Calculated properties

Na2SeO4 (Cmcm), -1.5% uniaxial strain along [010] by DFT-PBEsol => volume 13.9 Å³/atom [expt.: unstrained Na2SeO4 (Fddd): volume = 13.94 Å³/atom (diffraction)]
ZnIn2Se4 (P-42m, #111) by DFT (LDA) => shear modulus (Hill average) 21.66 GPa, Young's modulus (Hill average) 56.39 GPa, elastic constant C11 63.49 GPa, elastic constant C12 37.52 GPa, elastic constant C13 39.91 GPa
MoAg4 (I4/mmm, #139), fixed MoPt4 cell by DFT-HSE06 (remark: doubtful) => density of states within about 0.2 eV of the Fermi level 0.328 states/eV per atom
Zn3STe2 (P3m1, #156), -0.5% uniaxial deformation along [1-100] by DFT-r2SCAN => computed smallest direct gap 0.735 eV